DFT results

Crystal	Symmetry	Case	experimental value	Theory	Result
IrRh2	I41/amd	(001) surface, 11.4 Å film	-	r2SCAN+SOC	work function 5.36 eV
CoPd₃Si₄	#6	Al on the Co site, 1 of 4 replaced	-	OFR2	near-Fermi-level density of states (DOS, window half-width ≈ 0.4 eV) 0.302 states/eV per atom
WAu	#221	-	-	r2SCAN meta-GGA	cell parameter a 3.213 Å; crystal density 19.06 g/cm^3; average distance from each atom to its closest neighbor 2.783 Å; minimum interatomic distance 2.783 Å
IrSi	#14	(010)-oriented surface, d_slab = 15.9 Å	IrSi (Pnma): work function = 5.08 eV (photoemission in UHV)	r2SCAN meta-GGA	work function 4.75 eV
RuRhPt₂Al₄	#99	(110)-oriented surface, d_slab = 8.7 Å	-	DFT (PBEsol)	surface energy γ 1.68 J/m²
Ti₂Au₂AlTl	#115	-	-	DFT (PBEsol)	ΘD (elastic) 265.2 K
ReMoVSe₅Te	#8	-	-	rev-vdW-DF2	atomic volume 21.2 Å³/atom
MgAu₄Zn₂Al	#166	(101̄0)-oriented surface, d_slab = 6.5 Å	-	SG4	near-Fermi-level density of states (DOS, window half-width ≈ 0.2 eV) 0.363 states/eV per atom
Ag2SnGeSi2P6	P1	-	-	HISS	atomic volume 20.7 Å³/atom
Ti₄MnCu	#123	Hf on the Ti site (13-fold site), 1 of 16 replaced	-	PBEsol+DMFT	largest long-lived d-shell local moment in the paramagnetic state 0.431 μB; max. instantaneous d moment 1.869 μB
InAl₃P₂As₂	#8	(010)-oriented surface, d_slab = 10.0 Å	-	HSE06 hybrid DFT	surface energy γ 0.81 J/m²
tetragonal SrMoO₄	-	Mg on the Mo site, 1 of 4 replaced	-	r2SCAN meta-GGA	cell parameter a 5.466 Å; c-axis length 12.07 Å; ⟨dNN⟩ (dopant site, 4-fold coordination) 1.968 Å; relative change in volume per atom 2.476 %
perovskite YTiO3	Pnma	Pt substituting for Ti, 1 in 8	undoped YTiO3 (orthorhombic perovskite, Pnma): band gap = 1.0 eV (Mott gap)	r2SCAN+D3(BJ)-ATM	theoretical widest DOS gap near the Fermi level EF 0.600 eV; theoretical highest occupied to lowest unoccupied eigenvalue gap 0.000 eV
In₇GaPAs₇	#1	neutral vacancy on the In sublattice (site 3 of 7), supercell size: 32 atoms, reference: pure elements	-	SevenNet-0 (machine-learned potential)	ΔEf 1.83 eV
SiGeO₄	#65	-	-	DFT (PBEsol)	E_f -2.28 eV/atom
SrMgAu₂Ga₂	#164	(101̄0)-oriented surface, d_slab = 15.4 Å	-	HSE06 hybrid DFT	work function 4.28 eV